DFT results

Task: estimate the DFT (PBEsol) result for Sn₂HfZrO₆ [Fm-3m, #225] (remark: without LO-TO splitting).
Answer: highest zone-center phonon frequency 858 cm-1

Task: estimate the PBEsol0 result for In₂Ga₄ScAlSe₁₂ [P1, #1] (+1.5% biaxial strain in the (010) plane, other dimensions held) (remark: doubtful: it includes the strain energy of another functional's geometry).
Answer: energy relative to the unstrained cell 7.148 meV/atom

Task: estimate the r2SCAN+D3(BJ) result for YLuSe₂F₂ [R-3m, #166] (+1.6% biaxial strain in the (0001) plane, other dimensions held).
Answer: hole mass (harmonic mean over directions) 0.447 m_e

Q: What does PBE+D3 give for InGa₃Se₂S₂ [P3m1, #156]?
A: The theoretical band gap is 0.9 eV.

Task: estimate the GW (G₀W₀@PBE) result for RbInS₂ [I-42d, #122] (at 4.5 GPa).
Answer: theoretical smallest direct gap 3.108 eV

Q: What does PET-OMat-S (machine-learned potential) give for BaPd₂Sb₂ [P4/mmm, #123]?
A: The formation energy is -0.7 eV/atom.

Task: estimate the DFT (PBE) result for gallium(III) nitride (+1.5% biaxial strain in the (11-20) plane).
Answer: strain normal to the (11-20) plane -0.846 %

Task: estimate the rev-vdW-DF2 result for PdReTe₄ [P-3m1, #164] (at 6 GPa).
Answer: theoretical band gap 0.0 eV

Q: What does DFT (PBEsol) give for WTiO₄ [Cmmm, #65] (+2% uniaxial strain along [001])?
A: The longest distance from W to its first shell of neighbours is 2.019 Å and the mean transverse strain is -0.625 %.

Q: What does PET-OMat-S (machine-learned potential) give for ReTe2 [P-3m1] (remark: doubtful: it includes the strain energy of another functional's geometry)?
A: The energy relative to the trigonal prismatic (2H) structure is 103.5 meV/atom.

Task: estimate the DFT (PBEsol) result for Ga₂NAs [P3m1, #156].
Answer: elastic constant C44 43.23 GPa

Q: What does DFT (r2SCAN) give for B20 PtAl [P213]?
A: The lattice constant a is 4.878 Å, the density is 12.71 g/cm³ and the mean distance to the nearest neighbour is 2.604 Å.
Experimentally, it has a = 4.863 Å (FeSi type, powder XRD with LaB6 standard) and a density of 12.8 g/cm³ (X-ray).

Task: estimate the hybrid DFT (HSE06) result for scandium oxysulfide [I4/mmm, #139] (on the lattice of Sc2O2Se).
Answer: theoretical band gap 2.5 eV

Task: estimate the vdW-DF-C09 result for MnFe₂Pd₄Pt₅ [Pmm2, #25] (on the lattice of MnFe2Pd4Ni5).
Answer: net magnetic moment 1.0 μB/atom

Task: estimate the DFT (r2SCAN) result for ZnHgSe₂ [P-4m2, #115] (remark: without LO-TO splitting).
Answer: highest zone-center phonon frequency 198 cm-1

Q: What does PET-OMAD-S+D3(BJ) (machine-learned potential) give for AgAlSSe [R3m, #160] (+3% biaxial strain in the (0001) plane, other dimensions held)?
A: The energy relative to the unstrained cell is 17.26 meV/atom and the mean in-plane stress, positive in tension is 4.006 GPa.

Task: estimate the DFT (PBEsol) result for PdAu₄ [C2/m, #12] (-1.5% biaxial strain in the (010) plane).
Answer: mean in-plane stress, positive in tension -2.479 GPa

Q: What does DFT (PBE) give for Li₂TaNbO₆ [R-3, #148] (+1.6% uniaxial strain along [1-100])?
A: The theoretical band gap is 2.8 eV.

Q: What does EAM (force field) give for CoNi₂Al [R-3m, #166] (remark: doubtful: it relaxed to a cell whose proportions differ from the given one's by over 8%)?
A: The volume is 12 Å³/atom.

Q: What does r2SCANh give for PbGe4Se3Te2 [R3m] (remark: doubtful)?
A: The theoretical band gap is 0.7 eV.

Q: What does DFT (PBE) give for 3C-silicon carbide (+1% biaxial strain in the (111) plane) (remark: without LO-TO splitting)?
A: The highest zone-center phonon frequency is 771 cm-1.
When unstrained SiC (3C (zinc blende), F-43m) is measured, the highest zone-centre phonon is 797.5 cm⁻¹ (292 K, FTIR reflectance).

Task: estimate the MACE-MPA-0 (machine-learned potential) result for FeCoMnNi [Pmmm, #47].
Answer: lowest optical phonon at the zone centre (negative if imaginary) 177.3 cm⁻¹

Task: estimate the DFT (PBEsol) result for In₃GaTe₂Se₂ [C2, #5].
Answer: formation energy -0.3 eV/atom

Q: What does GFN1-xTB (tight binding) give for Ge₄Sn [C2/m, #12]?
A: The volume is 26 Å³/atom.

Task: estimate the vdW-DF-cx result for Hf2Ta2TiSe10 [P3m1].
Answer: density of states within about 0.4 eV of the Fermi level 0.353 states/eV per atom

Task: estimate the PBE+U result for FeZn₂F₆ [P4₂/mnm, #136].
Answer: largest spin moment on one atom 3.790 μB

Task: estimate the DFT (r2SCAN) result for SnGePb₄ [P3m1, #156].
Answer: volume 38 Å³/atom

Task: estimate the DFT (PBE) result for LiCuInS₃ [Imm2, #44] (at 1.5 GPa).
Answer: lattice constant a 3.547 Å, lattice constant b 4.479 Å, lattice constant c 14.15 Å, density 4.158 g/cm³, mean distance to the nearest neighbour 2.381 Å and shortest distance from Cu to its first shell of neighbours 2.251 Å

Q: What does DFT (PBE) give for L10 NiZn [P4/mmm] (-0.8% biaxial strain in the (001) plane)?
A: The density of states within about 0.2 eV of the Fermi level is 0.320 states/eV per atom, the mean Fermi velocity is 7.206 10⁵ m/s, the energy relative to the unstrained cell is 0.555 meV/atom and the mean in-plane stress, positive in tension is -0.789 GPa.

Task: estimate the r2SCAN+D3(BJ)-ATM result for K₂TaBiO₆ [Fm-3m, #225].
Answer: mean electron effective mass 0.27 m_e

Q: What does rev-vdW-DF2 give for TiSSe [P6₃mc, #186]?
A: The energy relative to the P-6m2 order with 0% unlike pairs is -18.54 meV/atom.

Q: What does rev-vdW-DF2 give for SbCoS₃ [P4mm, #99]?
A: The formation energy is -0.2 eV/atom.